Simulation summary

Q: What does vdW-DF2 give for cubic double perovskite Ba2MgWO6?
A: The lattice parameter a is 8.300 Å.
In experiments on it, a = 8.101 Å (single crystal, 100 K, single-crystal X-ray diffraction).

Q: What does r2SCAN give for cotunnite (PbCl2)?
A: The lattice parameter a is 7.671 Å, the b lattice parameter is 4.552 Å and the c-axis lattice parameter is 9.179 Å.
In the lab, PbCl2 (Pnma) shows a = 7.608, b = 4.525, c = 9.03 Å (on the paper's own axes).

Task: estimate the optB86b-vdW result for klockmannite CuSe.
Answer: lattice parameter a 4.007 Å and c-axis lattice parameter 17.367 Å
Experiment gives CuSe (P63/mmc) a = 3.94, c = 17.25 Å (covellite type (B18)).

Q: What does RPBE give for BaAg2SnS4 (No. 23)?
A: The lattice parameter a is 6.915 Å, the b lattice parameter is 7.699 Å and the c-axis lattice parameter is 8.423 Å.
Experiment gives it a = 6.885, b = 7.122, c = 8.136 Å (single crystal, single-crystal X-ray diffraction, on the paper's own axes).

Task: estimate the BLYP result for Cr (Im-3m).
Answer: lattice parameter a 2.903 Å
Experiment gives it a = 2.884 Å (α cI2).

Task: estimate the LAK result for Ruddlesden-Popper Ba3Zr2S7 (No. 136).
Answer: lattice parameter a 7.194 Å and c-axis lattice parameter 25.670 Å
As measured, Ba3Zr2S7 (P42/mnm) has a = 7.071, c = 25.418 Å (n=2 Ruddlesden-Popper, tetragonal, single crystal, 100 K, single-crystal X-ray diffraction).

Task: estimate the vdW-DF3-opt2 result for CsCl-type ScRu.
Answer: lattice parameter a 3.182 Å
In the lab, it shows a = 3.203 Å (diffraction).

Q: What does HSE06 give for wolframite-type MnMoO4?
A: The lattice parameter a is 4.809 Å, the b lattice parameter is 5.796 Å, the c-axis lattice parameter is 4.931 Å and the unit cell parameter beta is 90.64 degrees.

Task: estimate the B3LYP result for Cr2AlC MAX phase.
Answer: lattice parameter a 2.898 Å and c-axis lattice parameter 12.899 Å
In experiments on it, a = 2.86, c = 12.8 Å.

Task: estimate the r2SCAN-L result for lacunar spinel GaNb4S8.
Answer: lattice parameter a 10.054 Å
Experiment gives it a = 10.02 Å (X-ray diffraction).

Q: What does r2SCAN give for BaAl4Se7 (Pc)?
A: The lattice parameter a is 7.688 Å, the b lattice parameter is 6.576 Å, the c-axis lattice parameter is 14.838 Å and the unit cell parameter beta is 121.02 degrees.

Q: What does vdW-DF-cx give for hexagonal Mn5Si3 (No. 193)?
A: The lattice parameter a is 6.717 Å and the c-axis lattice parameter is 4.584 Å.
Measurements on Mn5Si3 (P63/mcm) find a = 6.91, c = 4.814 Å (Mn5Si3 type).